Simulation summary

Sn7Se6Te [C2/m, No. 12], lattice parameters set to Ge7Se6Te values
functional: LDA
calculated energy band gap: 0.00 eV

Sc2CuGa3 [P3m1, No. 156]
functional: HSE06
calculated energy band gap: 0.00 eV

C5FeO5 [C2/c, No. 15], under an applied pressure of 2 GPa
functional: N12-SX
calculated energy band gap: 4.74 eV

W2MoAl7Co [Cm, No. 8]
functional: PBEsol
calculated energy band gap: 0.00 eV

K2AuCuSe2 [C2/m, No. 12], -0.75% biaxial strain parallel to (010)
functional: HSE06
calculated energy band gap: 2.30 eV

NaAg2PCl6 [R3]
functional: BLYP+D3
calculated energy band gap: 2.30 eV

GdRu2Si2 [I4/mmm, No. 139]
functional: LDA+U
calculated energy band gap: 0.00 eV

Mg4SSe2Te [C222, No. 21], +1.6% [001] uniaxial strain
functional: HSE12s
calculated energy band gap: 3.23 eV

stannite Cu2CdGeSe4 [I-42m, No. 121], -1.2% [110] uniaxial strain
functional: HSE06
calculated energy band gap: 0.88 eV
measured: unstrained Cu2CdGeSe4 (α, stannite type, I-42m): band gap = 1.29 eV

alpha-PbO2 [Pbcn, No. 60], +1.6% strain along the [001] axis, no transverse cell relaxation
functional: WC
calculated energy band gap: 0.00 eV
measured: unstrained PbO2 (β, P42/mnm): optical gap = 1.7 eV

Mg2CuGaSe4 [Aem2, No. 39]
functional: r2SCAN
calculated energy band gap: 1.08 eV

S [P41212], at 4 GPa
functional: optB88-vdW
calculated energy band gap: 0.00 eV
measured: S (Fddd) at ambient pressure: band gap = 2.6 eV (300 K)

brannerite-type ZnV2O6 [C2/m, No. 12], +2% [001] uniaxial strain
functional: HSE06
calculated energy band gap: 3.74 eV
measured: unstrained ZnV2O6 (C2/m): band gap = 2.09 eV (powder, diffuse reflectance)

RbCr5S8 [C2/m, No. 12]
functional: GW (G0W0 from r²SCAN)
calculated energy band gap: 1.76 eV

In6AlP3As4 [R3m, No. 160], under an applied pressure of 3 GPa
functional: MS1
calculated energy band gap: 0.00 eV

H4MnAs3NS6 [R3]
functional: PBEsol
calculated energy band gap: 0.84 eV
measured: band gap = 2.08 eV (optical absorption edge)